First-principles data

Within DFT-PBEsol, hcp Zn (P63/mmc) (+0.75% biaxial strain in the (11-20) plane) is found to have a mean density of states in a window of roughly ±0.2 eV centred on EF of 0.185 states/eV per atom, an average vF of 14.31 10⁵ m/s, a strain energy of 0.585 meV per atom and a mean in-plane stress σ∥ (positive = tensile) of 1.503 GPa.
Within PW91, a sheet of WS2 is found to have a wavenumber of the lowest-lying optical phonon at the Brillouin zone centre (negative if imaginary) of 286.7 1/cm.
Within SevenNet-l3i5+D3(BJ) (machine-learned potential), EuH2 (Pnma) (-0.75% biaxial strain in the (001) plane) is found to have a cell volume per atom of 12.8 Å^3/atom. Experiment gives unstrained EuH2 (Pnma) a volume of 14.20 Å³/atom (diffraction).
Within DFT-PBEsol, chalcopyrite CuInSe2 (I-42d) (+0.75% biaxial strain in the (001) plane) is found to have a cell volume per atom of 24.2 Å^3/atom. Measurements on unstrained CuInSe2 (I-42d) find a volume of 24.24 Å³/atom (diffraction).
Within DFT-PBE, AuGaSe2 (R3m) is found to have a cell volume per atom of 26.6 Å^3/atom.
Li2Co3F8 (R-3m) was studied in rev-vdW-DF2 (remark: doubtful: the gap is so narrow that the bands may be crossed or inverted), where its calculated band gap Eg equals 0.12 eV.
Ta6CN2 (P312) was studied in SevenNet-0 (machine-learned potential), where its wavenumber of the lowest-lying optical phonon at the Brillouin zone centre (negative if imaginary) equals 85.80 1/cm.
cubic ZrO2 (Fm-3m) was studied in DFT (LDA), where its hole effective mass (harmonic mean over directions) equals 0.699 m0.
Within DFT-PBE, HfMoCo2Si2 (Pmc21) (+1.5% biaxial strain in the (001) plane) is found to have a lattice parameter along the a axis of 3.743 Å, a lattice parameter b of 7.154 Å, a c-axis lattice parameter of 6.142 Å, a density of 9.058 g/cc, a mean nearest-neighbor separation of 2.400 Å and a smallest first-neighbour distance of silicon of 2.265 Å.
Within DFT-r2SCAN, rock-salt NbC (Fm-3m) (-2.4% biaxial strain in the (001) plane) is found to have a wavenumber of the lowest-lying optical phonon at the Brillouin zone centre (negative if imaginary) of 456.7 1/cm.
Within DFT-PBE, Cu2GaAlTe4 (I-4) is found to have an average electron effective mass of 0.07 m0.
Pb2SnSe3 (P-3m1) was studied in SevenNet-0 (machine-learned potential), where its elastic stiffness c44 equals 32.27 GPa, its VRH Poisson's ratio equals 0.310, its longitudinal acoustic velocity (polycrystalline average) equals 3.032 km s⁻¹, its vt (polycrystal) equals 1.592 km s⁻¹ and its θD from elastic constants equals 171.9 K.
PtCu2Al (C2/m) (+1% uniaxial strain along [100]) was studied in DFT-PBE, where its mean density of states in a window of roughly ±0.2 eV centred on EF equals 0.303 states/eV per atom, its average vF equals 8.311 10⁵ m/s, its strain energy equals 0.392 meV per atom and its stress along the uniaxial loading direction (positive for tension) equals 1.060 GPa.
Within PBE+U, EuCu5Ni4Sn4 (I4/mcm) is found to have a maximum site-projected spin moment of 6.730 Bohr magnetons.
Mo2RuCuAl8 (Pmm2) (-2% biaxial strain in the (001) plane) was studied in DFT-r2SCAN, where its mean density of states in a window of roughly ±0.4 eV centred on EF equals 0.430 states/eV per atom, its strain energy equals 15.20 meV per atom and its mean in-plane stress σ∥ (positive = tensile) equals -7.217 GPa.
HfTi3Si2Ge2 (Pm) (at 6 GPa) was studied in DFT (LDA), where its mean density of states in a window of roughly ±0.2 eV centred on EF equals 0.265 states/eV per atom.
Within DFT (LDA), InGa2AlS6 (R3) is found to have a cell volume per atom of 18.3 Å^3/atom.
Pb2HfZrO6 (Fm-3m) was studied in DFT-PBE (remark: doubtful), where its hole effective mass (harmonic mean over directions) equals 1.811 m0.
Within DFT-PBE, potassium tantalate (KTaO3) (R3m) is found to have a cell volume per atom of 13.1 Å^3/atom. In the lab, KTaO3 (Pm-3m) shows a volume of 12.69 Å³/atom (298 K, diffraction).
Within DFT-PBEsol, Cu2GaAlO4 (P-3m1) (-1.2% biaxial strain in the (0001) plane) is found to have a calculated minimum direct band gap of 2.160 eV.
Within PW91, PbSi3CGe3 (Pmm2) is found to have a calculated band gap Eg of 0.00 eV.
BaAl4 (I4/mmm) (+4.5% biaxial strain in the (001) plane, other dimensions held) was studied in DFT (LDA), where its mean density of states in a window of roughly ±0.2 eV centred on EF equals 0.327 states/eV per atom, its strain energy equals 31.46 meV per atom and its mean in-plane stress σ∥ (positive = tensile) equals 4.472 GPa.
Mg2AsCl (R3m) (on the lattice of Mg2PCl) was studied in PBE+D3(BJ), where its wavenumber of the lowest-lying optical phonon at the Brillouin zone centre (negative if imaginary) equals 48.34 1/cm.
normal spinel magnesium gallate was studied in PBEsol+D3(BJ), where its calculated band gap Eg equals 3.29 eV.